Calculated properties

| Compound | Space group | System | Functional | Result | measured |
|---|---|---|---|---|---|
| CdSbP | P4122 | temperature: 300 | Boltzmann equation in PBEsol | isotropic average of κ$_{ph}$ at T = 300 K from the Peierls-Boltzmann equation at the PBEsol level 1.69 W/m·K; smallest principal value of the PBEsol BTE lattice thermal conductivity tensor at 300 K 1.18 W/m·K; lattice thermal conductivity anisotropy κ$_{max}$/κ$_{min}$ at 300 K (PBEsol, BTE) 2.31; mean relative phonon linewidth at 300 K (BTE, PBEsol) 3.04 %; coherence fraction κ$_C$/κ$_L$ at 300 K (PBEsol, BTE) 7.64 % | - |
| cubic perovskite SrSiO$_3$ | - | - | r2SCAN | κ$_{ph}$,a (300 K, r2SCAN BTE) 17.06 W/m·K; b-axis κ$_l$ at T = 300 K obtained by solving the BTE with the r²SCAN functional 17.06 W/m·K; lattice thermal conductivity along the c axis at 300 K (BTE, r2SCAN) 17.06 W/m·K; r2SCAN BTE mean free path Λ$_{50}$ at 50% thermal conductivity accumulation at 300 K 31.9 nm; κ$_L$ (avg., isotopically pure, 300 K, r2SCAN-BTE) 17.17 W/m·K; four-phonon scattering rate of heat-carrying phonons normalized to their total rate at 300 K (Boltzmann equation, r2SCAN functional) 5.3 % | - |
| VLaO$_4$ | No. 14 | temperature: 600 | Boltzmann equation in PET-MAD, on a structure that the potential relaxed and DFT didn't | off-diagonal fraction κ$_{OD}$/κ$_L$ at 600 K (phonon Boltzmann transport, MLFF) 44.14 %; four-phonon scattering fraction for heat-carrying phonons at 600 K (BTE, MLIP) 14.5 %; Λ$_{50}$ at 600 K (phonon BTE, MLIP) 2.6 nm; MLIP lattice thermal conductivity in the a direction at 600 K from the phonon BTE 1.32 W/m·K; MLIP-based phonon thermal conductivity in the b direction at 600 K from Boltzmann transport theory 1.22 W/m·K; phonon thermal conductivity along the c axis at 600 K from the BTE with an ML potential 1.48 W/m·K | - |
| Sr$_2$InO$_4$H$_3$ | No. 160 | gap: G0W0 | the Bethe-Salpeter equation (on r2SCAN's bands) | lowest singlet exciton binding energy from the Bethe–Salpeter equation 0.604 eV; E(first bright exciton) − E(S$_1$) 0.000 meV; splitting between the lowest singlet and the first non-dark singlet 0.000 meV; first bright exciton's total oscillator strength 3.42 per nm³; polarization-maximized oscillator strength of the lowest bright excitonic transition 5.1 per nm³; singlet–triplet energy gap ΔE$_{ST}$ 298.5 meV | - |
| Nb$_8$Zr | No. 139 | - | r2SCAN | D$_{calc}$ 8.29 g/cm^3; E$_{compound}$ − E$_{competing}$ phases 35 meV atom⁻¹; atomization energy per atom 6.31 eV per atom; Fermi-level density of states 1.49 per eV per atom | - |
| Th$_6$Rb$_{12}$Se$_{19}$ | No. 8 | - | HSE06 | computed smallest valence-to-conduction band separation at the same k-point 2.98 eV; computed E$_{gap}$ with SO coupling 2.88 eV | - |
| Nb$_3$ScO$_6$ | No. 148 | - | r2SCANh | atomic volume 13.6 Å³/atom | - |
| AgCuIn2Te4 | I-4, #82 | temperature: 300 | Boltzmann equation in PET-MAD, on a structure that the potential relaxed and DFT didn't | average lattice thermal conductivity at 300 K from the Boltzmann transport equation with a machine-learned potential 3.51 W/m·K; lattice thermal conductivity along the most conductive direction at 300 K from the Boltzmann transport equation with a machine-learned potential 3.56 W/m·K; min. principal κ$_L$ (300 K, BTE, MLIP) 3.42 W/m·K; ratio of largest to smallest principal lattice thermal conductivity at 300 K from the phonon Boltzmann equation with a machine-learnt potential 1.04; κ$_L$,avg (300 K, isotopically pure, BTE, MLIP) 3.53 W/m·K; phonon ⟨Γ/ω⟩ at 300 K (MLIP, BTE) 2.16 % | - |
| BaS3 | P-421m | element: Ba | r2SCAN, harmonic | single-axis r.m.s. atomic displacement √⟨u²⟩ of Ba at T = 298 K (r2SCAN meta-GGA) 0.114 Å | - |
| Ga$_6$ON$_5$ | No. 156 | - | r2SCAN | transparency bandwidth above the lowest plasmon energy 0.00 eV; width of the energy window where the principal components of Re ε differ in sign 0.10 eV; chroma in the L*a*b* color space 16; CIELAB lightness 47; CIELAB a* 8; b* component in CIE L*a*b* color space 14 | - |
| 2H-MoSe$_2$ | - | - | r2SCAN+D4 | formation energy from the elements -0.76 eV per atom | formation enthalpy = -234.4 kJ/mol (298 K, fluorine combustion calorimetry) |
| ZnMoO4 | C2/m | - | r2SCAN with the gap of HSE06, with independent particles | max. principal RI (λ = 450 nm) 2.14 | - |
| Ag3Sn2Si3P6 | I-43m | - | r2SCAN+rVV10 | atomic volume 19.9 Å³/atom | volume = 19.60 Å³/atom (diffraction) |
| V$_2$MgO$_3$ | No. 164 | temperature: 300 | r2SCAN+U | 4-phonon to total scattering rate ratio τ$_{4ph}$⁻¹/τ$_{tot}$⁻¹ for heat-carrying modes (phonon BTE, r2SCAN+U, 300 K) 10.9 %; Λ$_{50}$ (r2SCAN+U phonon BTE, 300 K) 32.2 nm | - |
| Be$_2$BPN$_4$ | No. 82 | - | HSE06 | computed smallest valence-to-conduction band separation at the same k-point 5.11 eV; D$_{calc}$ 3.36 g/cm^3; E$_{compound}$ − E$_{competing}$ phases 25 meV atom⁻¹ | - |
| Ti4MoC5 | I4/m | spin-orbit: if heavy | r2SCAN with the coupling to phonons | r2SCAN electronic specific heat coefficient γ, including any spin-orbit correction 10.93 mJ/(mol K²) | - |